First-principles data

DFT-HSE06 predicts that MgGaAlTe4 (I-4) has a computed minimum direct band gap of 2.55 eV.
DFT-HSE06 gives ordered GeSe0.5S0.5 (P2_1/m) a computed minimum direct band gap of 1.58 eV. Measurements on GeSe0.5S0.5 (alloy, Pnma) find a smallest direct gap of 1.38 eV (polarised absorption and photoreflectance).
DFT-HSE06 gives Mg2SnSe4 (Pnma) a computed minimum direct band gap of 2.37 eV.
DFT-HSE06 gives RbPb2Cl5 (I4/mcm) a computed minimum direct band gap of 4.85 eV. Measurements on RbPb2Cl5 (monoclinic, P21/c) find a band gap of 4.83 eV.